Simulation summary

WMoSe4 [Pmmn], 2D sheet, 1-layer / DFT (LDA) / ionisation energy 5.50 eV
InGaN2(100) surface [Pmn2_1], 8.4 Å thin film / HSE06@PBE / CBM depth below vacuum 4.41 eV
Zr2Ga [I4/mcm] / DFT (r2SCAN) / D(E) averaged from about 0.4 eV below to about 0.4 eV above EF 0.922 states/eV per atom
PtCuSn2 [P-6m2], neutral missing Sn atom (next to 6 Pt), supercell size: 32 atoms, reference: pure elements / SevenNet-0 (machine-learned potential) / energy of formation 2.07 eV
BSb [Fmm2], sheet, 2 layers / rev-vdW-DF2 (remark: doubtful: the cell's symmetry or starting geometry may have kept it from a lower structure) / calculated electronic band gap 0.00 eV
Sc2Te3 [R-3m], 2D sheet, 1-layer / PBE+D3(BJ) / formation energy from the elements -1.10 eV per atom
PbCd5Se2S3Te [Cm] / DFT (PBEsol) / mixing enthalpy with respect to Cm PbCd5Se5Te and Cm PbCd5S5Te 11.95 meV atom⁻¹
TlBiSeTe(11-20) surface [R3m], 6.6 Å thin film / optB88-vdW / CBM depth below vacuum 4.30 eV
delafossite CuInO2(11-20) surface, 8.3 Å thin film / DFT (PBEsol) / CBM depth below vacuum 4.30 eV
Ga4SeS3 [P3m1], neutral Ga-on-Se antisite, under -0.8% of biaxial strain in the (0001) plane, 32-atom cell, from the pure elements / MACE-MPA-0 (machine-learned potential) (remark: doubtful: it includes the strain energy of another functional's geometry) / energy of formation 2.66 eV
InAlP2 [P-4m2] / PBE+D3(BJ) / calculated maximum gap around the Fermi energy 1.633 eV / calculated E_LUMO − E_HOMO 1.633 eV [experimental value: Al0.5In0.5P (alloy, F-43m): smallest direct gap 2.61 eV (film, 6e+17 carriers per cm³, p-type cladding layer in laser structure, photoreflectance)]
Pb4CdSnTe6 [P-3m1], Ag substituting for Pb (site 2 of 2), 1 in 12 / DFT (r2SCAN) (remark: doubtful: it includes the strain energy of another functional's geometry) / substitution energy 1.31 eV
Ge2SSe [P21/m], sheet, 3 layers / optB88-vdW / CBM depth below vacuum 3.71 eV
Mo2Se3Te [P3m1], Ta substituting for Mo (next to 6 Se), 1 in 8 / PBE+D3(BJ) / calculated maximum gap around the Fermi energy 0.409 eV / calculated E_LUMO − E_HOMO 0.000 eV [experimental value: Mo2Se3Te (alloy, P63/mmc): optical gap 1.42 eV (1 layer, photoluminescence peak)]
Li3NbS4 [P-43m] / PET-OMAD-S (machine-learned potential) / longitudinal acoustic velocity (polycrystalline average) 3.182 km s⁻¹ / shear sound speed (polycrystalline) 1.788 km s⁻¹ / Debye temperature from elastic constants 196.6 K
beta-tin Si [I41/amd], (001) surface, 22.4 Å film / DFT (r2SCAN) / D(E) averaged from about 0.2 eV below to about 0.2 eV above EF 0.343 states/eV per atom